First-principles data

[HISS] Mo2RuNi (100) (space group I4/mmm, No. 139), 5.7 Å thick film: computed band gap = 0.00 eV
[HSE06] double perovskite NaBa2O6I (110), 5.9 Å thick film: computed band gap = 3.91 eV
[HSEsol] Nb8V2Mo (100) (space group C2/m, No. 12), 7.5 Å thick film: computed band gap = 0.00 eV
[HSE06] Ba4Sr2Ca3 (space group C2/m), (010) surface, 4.7 Å film: computed band gap = 0.00 eV
[r2SCAN] LaRhSn (10-10) (space group P-62m, No. 189), 19.3 Å thick film: computed band gap = 0.00 eV [measured: bulk LaRhSn (P-62m): band gap 0 eV (a metal, no gap)]
[HSE06] Mg3Ir2CuIn3 (10-10) (space group P-62m, No. 189), 19.8 Å thick film: computed band gap = 0.00 eV
[HSE06] Pt6Ni5Al (space group C2/m, No. 12): computed band gap = 0.00 eV
[PBEsol] Y3ZnGa2, (110) film, about 10 Å thick, with Sn for the outermost Ga: computed band gap = 0.00 eV
[PBEsol+DMFT] WMoRuPt (space group Pmmm, No. 47): computed band gap = 0.00 eV
[r2SCAN+SOC] Nb2B3 (001) (space group Cmcm, No. 63), 7.8 Å thick film: computed band gap = 0.00 eV
[HSE06] GaAl2P2Sb (100) (space group I-4m2, No. 119), 8.0 Å thick film: computed band gap = 1.29 eV
[HSE06] Y6CoNiTe2 (space group Pm): computed band gap = 0.00 eV